[rev-vdW-DF2] Bi2AsSe2 (C2/m): ΔE_f = -0.23 eV/atom
[PET-OMat-S (machine-learned potential)] Ta4AlGa (Cmmm): lowest q = 0 optical phonon frequency ν_opt (minus sign if imaginary) = 65.58 cm-1
[HSE06 hybrid DFT] Y2IrPd3 (R-3m), at 8 GPa: DOS near E_F (about ±0.2 eV) = 0.604 states/eV per atom
[MACE-MPA-0 (machine-learned potential)] TiMo5Ir2 (P-4m2, tetragonal), +1.5% uniaxial strain along [100]: cell volume per atom = 15.3 Å³/atom
[SCAN] Mg2GeSiP4 (I-4): calculated band-gap energy = 1.73 eV
[PET-MAD-S 1.6+D3(BJ) (machine-learned potential)] Ga7AlTe2Se6 (P3m1, trigonal), at 6 GPa: cell volume per atom = 22.7 Å³/atom
[r2SCAN meta-GGA] Ta6W5Ru (Immm, orthorhombic): Debye temperature (elastic) = 316.5 K
[rVV10] Ta2Se5 (Pmmn, orthorhombic), -3% biaxial strain in the (001) plane: cell volume per atom = 31.6 Å³/atom
[DFT (PBEsol)] FeCo15Ni4 (P4/mmm), at 2.5 GPa: DOS near E_F (about ±0.4 eV) = 1.111 states/eV per atom, DOS spin polarization near E_F = -58.00 %, max. atomic spin moment m_s = 2.440 Bohr magnetons
[EAM (force field)] NiCu5Al4 (P3m1, trigonal): bulk modulus B_0 = 78 GPa
[RPA@r2SCAN] Ta2CoZn (P4/mmm): ΔE_f = 0.00 eV/atom
[LAK] Mn2SeTe (Pmmn) (remark: not the ground state): magnetic moment = 2.50 μ_B/atom
[PET-OMat-S (machine-learned potential)] CuFe4AlTe8 (P-42m, tetragonal) (remark: not the ground state): elastic stiffness coefficient c44 = 7.74 GPa, ν (Hill average) = 0.374, aggregate compressional wave velocity V_P = 2.456 km/s, transverse wave speed c_T in a polycrystalline solid = 1.103 km/s, Debye temperature (elastic) = 120.6 K
[HSE06 hybrid DFT] rhombohedral BiFeO3, +2% biaxial strain in the (11-20) plane, other dimensions held: electron band mass = 2.30 m0
[r2SCAN+SOC] Nb3Mo3PbGe (R3, rhombohedral), +2% uniaxial strain along [0001]: DOS near E_F (about ±0.2 eV) = 0.424 states/eV per atom
[r2SCAN0] C18H24N2O4 (P-1, triclinic): calculated minimum direct band gap = 2.481 eV
[HSE06@PBE] CaSO4 (I41/a, tetragonal): calculated band-gap energy = 8.30 eV
[r2SCAN meta-GGA] NbVN2 (P-6m2, hexagonal): D_calc = 7.315 g cm⁻³, ⟨d_NN⟩ = 2.124 Å
[DFT (PBEsol)] HfNb2P (Cmcm), at 10 GPa: DOS near E_F (about ±0.2 eV) = 0.466 states/eV per atom
[r2SCAN meta-GGA] InMo (P4/nmm, tetragonal): cell volume per atom = 18.8 Å³/atom
[AM05] D03 Fe3Ge, spins ferromagnetic: cell volume per atom = 11.2 Å³/atom; vs experiment: Fe3Ge (P63/mmc): volume = 12.21 Å³/atom (diffraction)
[DFT (PBEsol)] InSc2CSn (P4/mmm): DOS near E_F (about ±0.2 eV) = 0.409 states/eV per atom
[r2SCAN meta-GGA] Li3YAs2 (P-3m1): ΔE_f = -1.17 eV/atom
[DFT (PBEsol)] Ga4NP3 (P3m1, trigonal), -1% uniaxial strain along [1-100]: energy relative to the unstrained structure = 0.667 meV per atom, σ (uniaxial, tension positive) = -1.293 GPa
[DFT (PBEsol)] Pb3Ge2SSe4 (R3m, rhombohedral), on the lattice of Pb3Sn2SSe4: calculated minimum direct band gap = 0.441 eV
[LAK] HfTi5Ga2O2 (Amm2, orthorhombic): DOS near E_F (about ±0.2 eV) = 0.586 states/eV per atom
[PET-OMat-S (machine-learned potential)] Nb5CoZn4 (P4/mmm, tetragonal) (remark: without LO-TO splitting): highest optical phonon frequency at Γ = 231 cm-1
[optB88-vdW] Hf4Co2Cu (R-3m, rhombohedral), +2.4% uniaxial strain along [0001], other dimensions held: DOS near E_F (about ±0.2 eV) = 1.012 states/eV per atom
[PET-OMAD-S (machine-learned potential)] LaRuC2 (Amm2): cell volume per atom = 14.9 Å³/atom
[PET-MAD-S 1.6 (machine-learned potential)] C4H7BrClNS2 (Cc, monoclinic): ΔE_f = -0.14 eV/atom
[GW (G₀W₀@HSE06)] Ga8N2AsP3Sb2 (C2): strong-absorption onset (α = 10 μm⁻¹) = 2.715 eV, reflectance at 589 nm = 32.28 %, refractive index at 589 nm = 3.631, k at 589 nm = 0.058, refractive index at 193 nm = 1.972, k at 193 nm = 2.741
[HSE06 hybrid DFT] stannite Cu2HgGeS4, +1% uniaxial strain along [100]: calculated minimum direct band gap = 1.146 eV, energy relative to the unstrained structure = 0.328 meV per atom, σ (uniaxial, tension positive) = 0.526 GPa; vs experiment: unstrained Cu2HgGeS4 (high-temperature orthorhombic, Pmn21): band gap = 1.6 eV